Simulation summary

MACE-MPA-0 (machine-learned potential) gives HgZn$_{3}$Se$_{2}$Te$_{2}$ (No. 6) a bulk modulus of 45 GPa. PBEsol gives ScGa$_{2}$In$_{3}$N$_{6}$ (No. 12) (+2% uniaxial deformation along [001]) a volume of 11.4 Å³/atom. PBE gives ZrTiO$_{4}$ (No. 65) (biaxial ε$_{∥}$ = +0.8%, (100) plane) an energy relative to the unstrained cell of 2.069 meV/atom and a mean in-plane stress, positive in tension of 3.770 GPa. PBE gives HgZnTe$_{2}$ (No. 115) (biaxial ε$_{∥}$ = -1.5%, (110) plane) a lowest optical phonon at the zone centre (negative if imaginary) of 27.66 cm⁻¹. PBE predicts that westerveldite (FeAs) (biaxial ε$_{∥}$ = +3%, (001) plane) has a largest spin moment on one atom of 1.115 μB. In the lab, unstrained FeAs (orthorhombic MnP-type, Pnma) shows an ordered moment of 0.5 μB (powder, for Fe, 12 K, neutron diffraction). PET-OMAD-S (machine-learned potential) predicts that In4Sb3P (P-43m) has a bulk modulus of 47 GPa. PET-OMat-S (machine-learned potential) predicts that Heusler MnRh$_{2}$Ge (No. 225) has a volume of 14.0 Å³/atom. PBEsol predicts that VO2 (Imma) (spins ferromagnetic) has a largest spin moment on one atom of 1.022 μB. MACE-MPA-0 (machine-learned potential) predicts that RbYCr$_{2}$O$_{6}$ (No. 123) (-3.6% uniaxial deformation along [100]) has a volume of 11.5 Å³/atom. PBEsol gives YScN$_{2}$ (No. 166) a volume of 12.7 Å³/atom. PBEsol predicts that RuCo$_{2}$NiSi$_{8}$ (No. 123) (pressure: 8 GPa) has a volume of 12.7 Å³/atom. GW (G0W0@LDA) predicts that rock-salt MgO (+2% uniaxial deformation along [111]) has a calculated band gap of 7.26 eV. As measured, unstrained MgO (rock-salt, Fm-3m) has a band gap of 7.8 eV (approximate). PBE+U predicts that Gd$_{4}$Co$_{3}$Ga$_{16}$ (No. 123) has a net moment of 0.00 μB/atom. PBEsol predicts that MgTl$_{2}$As$_{2}$ (No. 166) (in the unit cell of MgAl$_{2}$As$_{2}$) has a density of states within about 0.2 eV of the Fermi level of 0.209 states/eV per atom. PET-MAD-S 1.6 (machine-learned potential) gives PbSi$_{4}$C$_{5}$ (No. 160) (biaxial ε$_{∥}$ = +1.2%, (0001) plane) a volume of 12.1 Å³/atom. r²SCAN+rVV10 gives PbSi3C3Sn (P3m1) an energy of formation of 0.38 eV/atom. WC gives GaAs (No. 216) (in the unit cell of GaP) a calculated smallest direct gap of 0.995 eV. In the lab, unstrained GaAs (zincblende, F-43m) shows a band gap of 1.42 eV (300 K, spectroscopic ellipsometry). PET-OMat-S (machine-learned potential) gives ThGeO$_{4}$ (No. 88) (biaxial ε$_{∥}$ = +1.5%, (001) plane) a volume of 13.2 Å³/atom. Measurements on unstrained ThGeO4 (I41/amd) find a volume of 14.24 Å³/atom (diffraction). PW91 predicts that Ca4ZnO5 (R-3m) has a calculated band gap of 3.46 eV. PBE predicts that Na2Li2TeSe (R3m) has a hole mass (harmonic mean over directions) of 0.627 m_e, a shear modulus (Hill average) of 9.11 GPa, a Young's modulus (Hill average) of 24.37 GPa, an elastic constant C11 of 35.13 GPa and an elastic constant C12 of 20.53 GPa. PBEsol gives GdCoNi₄ (Cmmm) a longest distance from Gd to its first shell of neighbours of 3.126 Å. PBE gives CoNiSn$_{2}$ (No. 25) (+2.4% uniaxial deformation along [100]) a longest distance from Co to its first shell of neighbours of 3.051 Å and a mean transverse strain of -1.111 %. LDA predicts that Bi<sub>4</sub>CrMo (C2, #5) (remark: doubtful: it includes the strain energy of another functional's geometry) has an energy of formation of 0.59 eV/atom. PBEsol gives alumotantite (AlTaO$_{4}$) (ε$_{biax}$ = +1% in the (001) plane, all other strains zero) a mean distance to the nearest neighbour of 1.901 Å, a shortest distance from Al to its first shell of neighbours of 1.888 Å and a longest distance from Al to its first shell of neighbours of 1.941 Å. optB88-vdW predicts that TaSiC2 (P63mc) (at 5 GPa) has a density of states within about 0.2 eV of the Fermi level of 0.355 states/eV per atom. RPBE predicts that rock-salt HfN (Fm-3m) has a volume of 11.9 Å³/atom. In the lab, it shows a volume of 11.53 Å³/atom (diffraction). HSE03 predicts that a two-dimensional structure of Mo$_{2}$SSe$_{3}$ (remark: doubtful) has an electron affinity of 3.82 eV. r²SCANh predicts that Sc$_{2}$YAlO$_{6}$ (No. 146) has a calculated band gap of 6.02 eV. PBE predicts that InGaS$_{3}$ (No. 161) (+4.5% shear deformation between [11$\bar{2}$0] and [1$\bar{1}$00]) has a calculated smallest direct gap of 0.321 eV. In the lab, unstrained InGaS3 (P61) shows a band gap of 2.73 eV (imaging spectroscopic ellipsometry). WC gives Fe3Pt5 (Pm) a calculated band gap of 0.00 eV. LDA gives GaAlB$_{2}$N$_{4}$ (No. 8) a calculated smallest direct gap of 4.071 eV. PBEsol predicts that PbGe2Se3 (P-3m1) has a volume of 23.6 Å³/atom.